WMoS2Te2 (P3m1), +4.5% biaxial strain in the (0001) plane / PBE+D3(BJ) (remark: without LO-TO splitting) / highest phonon wavenumber at q = 0 (without LO–TO splitting): 389 cm⁻¹
Ti2NiSi6 (I4/mmm) / PET-OMat-S (machine-learned potential) (remark: without LO-TO splitting) / highest phonon wavenumber at q = 0 (without LO–TO splitting): 375 cm⁻¹
cubic RuReTa2 (Fm-3m) / PBE (remark: without LO-TO splitting) / highest phonon wavenumber at q = 0 (without LO–TO splitting): 185 cm⁻¹
cassiterite (SnO2) / MS2 (remark: without LO-TO splitting) / highest phonon wavenumber at q = 0 (without LO–TO splitting): 761 cm⁻¹; vs expt.: highest zone-centre phonon = 782 cm⁻¹ (rutile, single crystal, B2g)
orthorhombic PbZrSr2O6 (Pmm2) / MACE-MPA-0 (machine-learned potential) (remark: without LO-TO splitting) / highest phonon wavenumber at q = 0 (without LO–TO splitting): 678 cm⁻¹
rhombohedral ordered SnSe0.4Te0.6 (R-3m) / PET-OMat-S (machine-learned potential) (remark: without LO-TO splitting) / highest phonon wavenumber at q = 0 (without LO–TO splitting): 147 cm⁻¹
tetragonal CdKSb (P4/nmm), -3% (001) biaxial strain, out-of-plane dimension fixed / PET-MAD-S 1.6 (machine-learned potential) (remark: without LO-TO splitting) / highest phonon wavenumber at q = 0 (without LO–TO splitting): 152 cm⁻¹
tetragonal ordered Al0.5In0.5 (P4/mmm), +4.5% uniaxial strain parallel to [001] / PET-OMat-S (machine-learned potential) (remark: doubtful: it relaxed to a cell whose proportions differ from the given one's by over 8%; without LO-TO splitting) / highest phonon wavenumber at q = 0 (without LO–TO splitting): 164 cm⁻¹
monoclinic SnZrS4 (P2/m), pressurized to 1 GPa / LDA (remark: without LO-TO splitting) / highest phonon wavenumber at q = 0 (without LO–TO splitting): 339 cm⁻¹
YInO3 (R32), on the lattice of YScO3 / PBEsol (remark: without LO-TO splitting) / highest phonon wavenumber at q = 0 (without LO–TO splitting): 622 cm⁻¹; vs expt.: unstrained YInO3 (P63cm): highest zone-centre phonon = 611 cm⁻¹ (powder, 295 K, Raman)
CoC2N2S2, isolated sheet, +6% in-plane uniaxial strain perpendicular to the shortest lattice vector / PBE (remark: without LO-TO splitting) / highest phonon wavenumber at q = 0 (without LO–TO splitting): 2060 cm⁻¹
Y2ScAlO6 (P4/mmm) / SevenNet-0 (machine-learned potential) (remark: without LO-TO splitting) / highest phonon wavenumber at q = 0 (without LO–TO splitting): 803 cm⁻¹
monoclinic Mo2NbTi (C2/m), applied [001]–[010] shear of +1.5% / PET-OMat-S (machine-learned potential) (remark: without LO-TO splitting) / highest phonon wavenumber at q = 0 (without LO–TO splitting): 247 cm⁻¹
MgO, +3% [111] uniaxial strain, lateral dimensions fixed / PBEsol (remark: without LO-TO splitting) / highest phonon wavenumber at q = 0 (without LO–TO splitting): 366 cm⁻¹; vs expt.: unstrained MgO (rocksalt, Fm-3m): highest zone-centre phonon = 396 cm⁻¹ (single crystal, 300 K, infrared spectroscopic ellipsometry)
tetragonal ScLa (P4/mmm), -1% (001) biaxial strain / optB88-vdW (remark: without LO-TO splitting) / highest phonon wavenumber at q = 0 (without LO–TO splitting): 148 cm⁻¹
tetragonal ordered PbSe0.5Te0.5 (P-4m2) / PBE (remark: without LO-TO splitting) / highest phonon wavenumber at q = 0 (without LO–TO splitting): 118 cm⁻¹
4H-Ge (P6_3/mmc), -4.5% (0001) biaxial strain, out-of-plane dimension fixed / Tersoff (force field) (remark: without LO-TO splitting) / highest phonon wavenumber at q = 0 (without LO–TO splitting): 376 cm⁻¹; vs expt.: unstrained Ge (diamond cubic, Fd-3m): highest zone-centre phonon = 300.5 cm⁻¹ (300 K, micro-Raman spectroscopy)
rhombohedral Pb7S4Se3 (R-3m) / PBE (remark: without LO-TO splitting) / highest phonon wavenumber at q = 0 (without LO–TO splitting): 218 cm⁻¹
R8 Si (R-3), +2% biaxial strain in the (0001) plane, other dimensions held / r2SCAN (remark: without LO-TO splitting) / highest phonon wavenumber at q = 0 (without LO–TO splitting): 448 cm⁻¹; vs expt.: unstrained Si (diamond cubic, Fd-3m): highest zone-centre phonon = 520.4 cm⁻¹ (Raman spectroscopy)
cubic ordered Sn0.5Ge0.5 (F-43m) / PBE (remark: without LO-TO splitting) / highest phonon wavenumber at q = 0 (without LO–TO splitting): 218 cm⁻¹
orthorhombic AuNaO (Cmme) / PBEsol (remark: without LO-TO splitting) / highest phonon wavenumber at q = 0 (without LO–TO splitting): 633 cm⁻¹
trigonal ordered AlSb0.5As0.5 (P3m1) / PBE+D3(BJ) (remark: without LO-TO splitting) / highest phonon wavenumber at q = 0 (without LO–TO splitting): 360 cm⁻¹
TaWS4, sheet / optB88-vdW (remark: without LO-TO splitting) / highest phonon wavenumber at q = 0 (without LO–TO splitting): 394 cm⁻¹
trigonal GeSi5 (P3m1), pressurized to 1 GPa / PET-OMAD-S (machine-learned potential) (remark: without LO-TO splitting) / highest phonon wavenumber at q = 0 (without LO–TO splitting): 501 cm⁻¹
hexagonal SnCu2Au (P-6m2) / PET-OMat-S (machine-learned potential) (remark: without LO-TO splitting) / highest phonon wavenumber at q = 0 (without LO–TO splitting): 232 cm⁻¹
CuAu-ordered InCuS2 (P-4m2), +1% uniaxial strain parallel to [100] / PBEsol (remark: without LO-TO splitting) / highest phonon wavenumber at q = 0 (without LO–TO splitting): 300 cm⁻¹; vs expt.: unstrained InCuS2 (I-42d): highest zone-centre phonon = 328 cm⁻¹ (infrared spectroscopy)
rhombohedral Zr3Si3N8 (R3) / PET-OMat-S (machine-learned potential) (remark: without LO-TO splitting) / highest phonon wavenumber at q = 0 (without LO–TO splitting): 889 cm⁻¹
trigonal Zn4As2S (P3m1) / SevenNet-0 (machine-learned potential) (remark: without LO-TO splitting) / highest phonon wavenumber at q = 0 (without LO–TO splitting): 370 cm⁻¹
Mo4O5 (I4/m) / PET-OMAD-S (machine-learned potential) (remark: doubtful: the cell's symmetry or starting geometry may have kept it from a lower structure; without LO-TO splitting) / highest phonon wavenumber at q = 0 (without LO–TO splitting): 586 cm⁻¹
cubic InY3C (Pm-3m), -1.2% (110) biaxial strain / PET-OMat-S (machine-learned potential) (remark: without LO-TO splitting) / highest phonon wavenumber at q = 0 (without LO–TO splitting): 349 cm⁻¹
AgIn (P-6m2), +0.75% uniaxial strain along [11-20] / RPBE (remark: without LO-TO splitting) / highest phonon wavenumber at q = 0 (without LO–TO splitting): 138 cm⁻¹
trigonal Al10WTi (P312) / MACE-MPA-0 (machine-learned potential) (remark: without LO-TO splitting) / highest phonon wavenumber at q = 0 (without LO–TO splitting): 339 cm⁻¹